Calculated properties

SnInAg6 (space group Pmm2, orthorhombic) was studied in CHGNet 0.3.0 (machine-learned potential), where its mean atomic volume equals 20.2 A^3/atom. Within DFT-r2SCAN, W2Ta5C7 (space group R-3m, rhombohedral) (under biaxial strain of +1.5% in the (0001) plane) is found to have a mean atomic volume of 11.1 A^3/atom. Within DFT-PBE, GeBiGaSe4 (space group I-4m2, tetragonal) (pressure: 3 GPa) is found to have a mean atomic volume of 24.1 A^3/atom. Within DFT-PBEsol, LaMnAsBi (space group I4/mmm, tetragonal) is found to have a mean atomic volume of 23.3 A^3/atom. Be2CdGe2 (space group P4/nmm, tetragonal) was studied in WC, where its mean atomic volume equals 15.4 A^3/atom. AgCoAl2 (space group R3m) was studied in DFT-PBE, where its mean atomic volume equals 15.0 A^3/atom. When AlNi (Pm-3m) at ambient pressure is measured, the volume is 11.96 Å³/atom (diffraction). β-AlNi (pressure: 12 GPa) was studied in DFT-r2SCAN, where its mean atomic volume equals 11.0 A^3/atom. In experiments on SnSb (Fm-3m), the volume is 28.79 Å³/atom (diffraction). CsCl-type SnSb (space group Pm-3m, cubic) was studied in DFT-PBEsol, where its mean atomic volume equals 26.0 A^3/atom. AlInP2 (space group F-43m, cubic) was studied in PET-OMat-S (machine-learned potential), where its mean atomic volume equals 23.5 A^3/atom. Measurements on unstrained PtCs2I6 (Fm-3m) find a volume of 40.73 Å³/atom (diffraction). Within SevenNet-l3i5+D3(BJ) (machine-learned potential), PtCs2I6 (space group Fm-3m, cubic) (under biaxial strain of -2.4% in the (001) plane) is found to have a mean atomic volume of 39.9 A^3/atom. When NaMgF3 (Pnma) is measured, the volume is 11.28 Å³/atom (diffraction). NaMgF3 (space group Cmcm) (started as Cmcm) was studied in PET-MAD-S 1.6 (machine-learned potential), where its mean atomic volume equals 10.9 A^3/atom. Al5Ga3Sr2 (space group P2, monoclinic) (under uniaxial strain of -1.2% in the [001] direction) was studied in DFT-PBEsol, where its mean atomic volume equals 21.3 A^3/atom. LaLuSc2O6 (space group P-3m1) (+0.5% biaxial strain in the (0001) plane) was studied in CHGNet 0.3.0 (machine-learned potential), where its mean atomic volume equals 14.4 A^3/atom. As measured, unstrained NaOH (P21/m) has a volume of 10.98 Å³/atom (diffraction). Within DFT-PBE, α-NaOH (space group Cmcm) (-1.5% uniaxial strain along [010]) is found to have a mean atomic volume of 11.1 A^3/atom. Experiment gives TiO2 (P21/c) a volume of 8.68 Å³/atom (diffraction). baddeleyite-type TiO2 was studied in DFT-PBE, where its mean atomic volume equals 10.0 A^3/atom. CoBaSO (space group Cmcm, orthorhombic) (under biaxial strain of -1% in the (100) plane) was studied in PET-OMat-S (machine-learned potential), where its mean atomic volume equals 19.9 A^3/atom.